Task: estimate the PBEsol result for Nb4Co5Ni3 (Pm).
Answer: calculated VBM–CBM gap 0.00 eV

Experimentally, Mn4N (Pm-3m) has an ordered moment of 3.7 μB (for Mn, 300 K, corner Mn site, neutron diffraction).
Q: What does LDA give for antiperovskite tetramanganese nitride?
A: The electronic density of states near the Fermi level (within about 0.2 eV) is 0.939 states/eV per atom, the spin polarization around the Fermi energy is 54.94 % and the highest spin moment of any atom is 2.139 Bohr magnetons.

Task: estimate the optB88-vdW result for Sc2Ir3Sn2 (R3m).
Answer: electronic density of states near the Fermi level (within about 0.2 eV) 0.408 states/eV per atom

Q: What does optB88-vdW give for Au7Pd2In2 (Immm)?
A: The electronic density of states near the Fermi level (within about 0.4 eV) is 0.315 states/eV per atom.

Task: estimate the r2SCAN result for La4CoBiSb (Amm2, orthorhombic) (-1.5% uniaxial strain along [100]).
Answer: distance from lanthanum to the furthest atom in its first coordination sphere 2.973 angstrom and mean transverse strain ε_trans 0.323 %

Q: What does PBEsol+SOC give for MgV2O5 (Cmcm, orthorhombic) (+3.38% shear strain between [001] and [100])?
A: The highest spin moment of any atom is 0.985 Bohr magnetons and the max. abs. orbital moment on a single atom is 0.027 Bohr magnetons.

Task: estimate the BLYP result for HfRhAgSn (F-43m, cubic).
Answer: electronic density of states near the Fermi level (within about 0.2 eV) 0.385 states/eV per atom and average electron speed at the Fermi level 3.323 10⁵ m/s

Q: What does LDA give for La2P (I4/mmm, tetragonal)?
A: The calculated VBM–CBM gap is 0.00 eV.

Task: estimate the r2SCAN result for NaAcPb2S4 (Cccm, orthorhombic) (remark: doubtful).
Answer: reciprocal of the direction-averaged inverse hole effective mass 1.186 m0

Q: What does rev-vdW-DF2 give for NbCr2Se5S (Cm, monoclinic) (+1% uniaxial strain along [010])?
A: The magnetic moment per atom is 0.55 μB per atom.

Q: What does LDA give for PtAuBi2 (P-3m1)?
A: The θD from the mean sound velocity is 152.7 K.

As measured, SrS (Fm-3m) has a volume of 27.27 Å³/atom (diffraction).
Q: What does HSE06 give for B2 strontium monosulfide?
A: The atomic volume is 24.2 A^3/atom.

Q: What does PBEsol+DMFT give for WAu2Ni2 (C2/m, monoclinic)?
A: The largest long-lived d-shell local moment in the paramagnetic state is 0.030 Bohr magnetons, the largest instantaneous d-shell moment m_inst is 1.023 Bohr magnetons and the quasiparticle mass renormalization is 1.135.

Q: What does PBEsol give for ScNi4As2 (P42/mnm, tetragonal)?
A: The electronic density of states near the Fermi level (within about 0.4 eV) is 0.728 states/eV per atom.

Task: estimate the PBEsol+DMFT result for TiVCr2N4 (Pmm2, orthorhombic) (at 1.5 GPa).
Answer: largest long-lived d-shell local moment in the paramagnetic state 2.330 Bohr magnetons and largest instantaneous d-shell moment m_inst 2.702 Bohr magnetons

Task: estimate the r2SCAN result for BaAgSb (P-6m2).
Answer: ΔEf -0.92 eV atom⁻¹

When unstrained Mg2SiO4 (forsterite, Pnma) is measured, the band gap is 8.8 eV (298 K, approximate value).
Q: What does HSE12s give for dimagnesium silicate (Mg2SiO4) (P-3m1, trigonal) (-2.25% uniaxial strain along [1-100], other dimensions held)?
A: The calculated VBM–CBM gap is 7.23 eV.

Q: What does revTPSS give for Ni2GeSi (Pmc21, orthorhombic)?
A: The electronic density of states near the Fermi level (within about 0.2 eV) is 0.293 states/eV per atom.

Task: estimate the GAM result for KBa2O6I (R-3).
Answer: atomic volume 17.0 A^3/atom

Task: estimate the PBEsol result for Sr2Mn3Sb2O2 (I4/mmm) (spins alternating (100) planes).
Answer: magnetic moment per atom 0.00 μB per atom

Q: What does r2SCAN give for Li2TaO3 (C2/m, monoclinic) (Immm order)?
A: The atomic volume is 9.1 A^3/atom.

Task: estimate the optB88-vdW result for Ta7Cr (R-3m).
Answer: atomic volume 17.4 A^3/atom

Task: estimate the GLLB-SC result for NaFeAlH6 (P312, trigonal) (+1.5% biaxial strain in the (0001) plane).
Answer: CBM effective mass 1.07 m0

Q: What does LDA give for GeBiSe3 (R-3, rhombohedral)?
A: The ΔEf is -0.30 eV atom⁻¹.